DFT results

We ran MACE-MPA-0 (machine-learned potential) on orthorhombic Co3 Ni2 Pd1 Pt2 (space group Pmmm, orthorhombic) (+2.4% uniaxial strain along [001]) and found that its E_strain is 4.240 meV per atom and its stress along the uniaxial loading direction (positive for tension) is 4.430 GPa. When monoclinic P4 S3 Te3 (space group Cm, monoclinic) is calculated with rev-vdW-DF2, the crystal density is 4.300 g/cm3, the average nearest-neighbor distance ⟨d_NN⟩ is 2.353 Å, the a is 13.38 Å, the lattice parameter b is 3.690 Å, the lattice constant c is 9.469 Å and the conventional unit-cell parameter β is 94.90 deg. We ran DFT-HSE06 on UCoP2 (space group P4/nmm) (+3% uniaxial strain along [001], other dimensions held) and found that its computed bandgap energy is 0.00 eV. We ran DFT-PBEsol on Ta4ZrFe5 (space group P4/mmm) (at 6 GPa) and found that its computed bandgap energy is 0.00 eV. We ran r2SCAN+D3(BJ) on triclinic C7H5NO5 (space group P-1, triclinic) (-0.75% biaxial strain in the (001) plane) and found that its volume is 9.5 Å3/atom. In the lab, unstrained C7H5NO5 (P-1) shows a volume of 9.91 Å³/atom (120 K, diffraction). We ran r2SCAN+D3(BJ) on triclinic C6H6N2O2Te (space group P-1, triclinic) and found that its crystal density is 2.277 g/cm3, its average nearest-neighbor distance ⟨d_NN⟩ is 1.184 Å, its a is 4.889 Å, its lattice parameter b is 6.168 Å, its lattice constant c is 13.08 Å and its Te-site bond length averaged over the 2 nearest neighbours is 2.054 Å. When tetragonal Mo1 Ni3 Pt4 (space group I4/mmm, tetragonal) (at 6 GPa) is calculated with EAM (force field), the volume is 13.0 Å3/atom. When TiCu3Al (space group Cmcm) is calculated with optB88-vdW, the DOS near E_F (about ±0.2 eV) is 0.450 states/eV per atom. When FeTi2S4 (space group Fd-3m) (at 6 GPa) is calculated with WC, the maximum atom-resolved spin moment is 2.159 Bohr magnetons. We ran DFT-PBEsol on hexagonal Al3 Cu1 Ni1 Pd1 Y3 (space group P-6, hexagonal) and found that its formation energy per atom is -0.66 eV atom⁻¹. We ran DFT-HSE06 on monoclinic Cd5 Hg1 S3 Te3 (space group Cm, monoclinic) and found that its computed E_g^dir is 1.106 eV. We ran r2SCAN+D3(BJ) on C12H4I4O2S4 (space group P-1) and found that its a is 6.899 Å, its lattice parameter b is 7.519 Å, its lattice constant c is 9.765 Å, its crystal density is 3.091 g/cm3, its average nearest-neighbor distance ⟨d_NN⟩ is 1.426 Å and its shortest H–neighbor distance in the first coordination shell is 1.080 Å. As measured, it has a = 7.1, b = 7.729, c = 9.751 Å (single crystal, 300 K, synchrotron single-crystal X-ray diffraction, on the paper's own axes). We ran DFT (LDA) on tetragonal Cs1 In1 Se1 (space group P4/nmm, tetragonal) and found that its computed bandgap energy is 0.39 eV. When monoclinic Cu2 Ge1 O4 (space group C2/c, monoclinic) (-1.5% biaxial strain in the (110) plane) is calculated with DFT-HSE06, the magnetization M is 0.00 μB per atom. When rhombohedral Ag2 Hf1 O6 W1 (space group R3, rhombohedral) is calculated with DFT-HSE06, the computed E_g^dir is 3.696 eV. We ran PET-OMat-S (machine-learned potential) on tetragonal Cu5 Ni1 Pt4 (space group P4/mmm, tetragonal) (-1% biaxial strain in the (001) plane) and found that its volume is 13.3 Å3/atom. We ran DFT-r2SCAN on tetragonal O4 Pb2 Ti1 (space group I4/mmm, tetragonal) and found that its computed bandgap energy is 1.70 eV. When hexagonal Al3 Ir1 Ta2 (space group P63/mmc, hexagonal) is calculated with DFT-r2SCAN, the formation energy per atom is -0.66 eV atom⁻¹. When rhombohedral H1 S2 V1 (space group R3m, rhombohedral) is calculated with DFT-r2SCAN, the electron effective mass is 0.93 m_0. We ran DFT-PBEsol on rhombohedral F6 In1 Ir1 (space group R-3m, rhombohedral) and found that its crystal density is 4.452 g/cm3, its average nearest-neighbor distance ⟨d_NN⟩ is 2.020 Å and its Ir-site bond length averaged over the 6 nearest neighbours is 2.004 Å. We ran r2SCAN+rVV10 on trigonal Mo1 Nb1 S6 Ti1 (space group P3m1, trigonal) and found that its formation energy per atom is -1.25 eV atom⁻¹. When tetragonal In4 Sc5 Tl1 (space group P4/mmm, tetragonal) is calculated with DFT-PBEsol, the DOS near E_F (about ±0.2 eV) is 0.966 states/eV per atom. When tetragonal Ba2 Cu1 O6 W1 (space group I4/mmm, tetragonal) is calculated with DFT (LDA) (remark: doubtful: the run may have ended in a false, metastable or unconverged electronic or spin state), the DOS near E_F (about ±0.2 eV) is 0.262 states/eV per atom and the maximum atom-resolved spin moment is 0.000 Bohr magnetons. When rhombohedral iron(III) bromide (FeBr3) (space group R-3, rhombohedral) is calculated with DFT-HSE06, the computed E_g^dir is 2.477 eV and the maximum atom-resolved spin moment is 4.092 Bohr magnetons. In the lab, it shows an ordered moment of 4.9 μB (single crystal, for Fe, 4.8 K, single-crystal neutron diffraction). When tetragonal Mo1 Ni2 Rh1 (space group P4/mmm, tetragonal) is calculated with DFT-PBEsol, the DOS near E_F (about ±0.2 eV) is 1.312 states/eV per atom, the average electron speed at the Fermi level is 2.311 10⁵ m/s, the spin polarisation near the Fermi level is 7.19 %, the Voigt–Reuss–Hill shear modulus is 95.99 GPa, the aggregate Young's modulus Y (VRH) is 257.1 GPa and the elastic stiffness coefficient c11 is 381.9 GPa. We ran DFT (LDA) on cubic Co1 Rh3 (space group Pm-3m, cubic) and found that its computed bandgap energy is 0.00 eV. We ran PBEsol0 on monoclinic F1 O2 Se1 Tl1 (space group P21/m, monoclinic) (on the lattice of KSeO2F) and found that its computed E_g^dir is 4.376 eV. When D0a MoNi3 (-2.4% biaxial strain in the (010) plane) is calculated with DFT-HSE06, the computed bandgap energy is 0.00 eV. We ran HISS on rhombohedral Hf2 N5 Nb1 Zr2 (space group R-3m, rhombohedral) (on the lattice of Hf2Ti2NbN5) (remark: doubtful) and found that its DOS near E_F (about ±0.2 eV) is 0.234 states/eV per atom. We ran DFT-PBEsol on NpP (space group P-6m2) (remark: without LO-TO splitting) and found that its highest-frequency Γ mode without LO–TO splitting is 279 1/cm. We ran DFT-HSE06 on rhombohedral silver gallium telluride (AgGaTe2) (space group R3m, rhombohedral) and found that its computed bandgap energy is 0.00 eV. Experimentally, AgGaTe2 (chalcopyrite, I-42d) has a band gap of 1.31 eV (300 K, direct). We ran rev-vdW-DF2 on trigonal Ge1 S2 Te2 Ti1 (space group P-3m1, trigonal) and found that its computed bandgap energy is 0.00 eV.